First-principles data

Crystal	Space group	System	experimental value	Method	Result
NbV	Fd3̄m, no. 227	-	-	r2SCAN+D4	ρ_calc 7.47 g cm⁻³; DOS(E_F) 0.976 per eV per atom
LiCo₂Si	Fm3̄m, no. 225	-	-	r2SCAN	ρ_calc 6.42 g cm⁻³; decomposition energy (negative if stable) 8 meV per atom; atomization energy per atom 4.22 eV per atom; DOS(E_F) 0.34 per eV per atom
InS	Pnnm, no. 58	-	-	PBEsol, with HSE06's band energies	percentage of hole resistivity due to acoustic phonon scattering (rounded to the nearest 5%) 5 %; momentum scattering time of holes 22 fs; hole mobility μ_h along the most favorable axis, calculated with full matrix elements 89 cm²/Vs; abs(S) at n_h = 10¹⁸ cm⁻³ (same model) 450 μV/K; hole DOS effective mass from the HSE06 band structure 1.04 mₑ; μ(m*_DOS/m_0)^(3/2) for holes 70 cm²/Vs
BN	P4₂/mmc, no. 131	-	BN (F-43m): volume = 5.91 Å³/atom (diffraction)	r2SCAN	volume per atom 10.8 Å^3/atom
K₂NbSbO₆	Fm3̄m, no. 225	-	-	HSE06	calculated smallest direct band-gap energy E_g,dir 4.16 eV; ρ_calc 5.17 g cm⁻³; decomposition energy (negative if stable) 31 meV per atom
Li₂TiO₂	P31m, no. 157	-	-	r2SCAN	ΔE_f -2.16 eV per atom
LaPa₆TaO₁₉	P6̄c2, no. 188	no spin	-	r2SCAN	volume per atom 15.7 Å^3/atom
SrLaAlTiO6	F-43m	-	-	HSE06	calculated E_gap 4.46 eV
Tl4AgGaTe4	P-42m	temperature: 300	-	Boltzmann equation in r2SCAN	mean relative phonon linewidth at room temperature (BTE, r2SCAN) 62.41 %
CsLiMg₃Bi₂Se	Aem2, no. 39	-	-	r2SCAN+rVV10	volume per atom 30.6 Å^3/atom
FeAsO₄	Cmmm, no. 65	-	-	r2SCAN+U, with HSE06's ε∞	wavenumber of the highest vibrational mode at the Brillouin zone center with TO–LO splitting 860 cm-1
La₂ZnO₂	I4/mmm, no. 139	(1 0 3) face	-	r2SCAN	surface formation energy 0.65 J/m2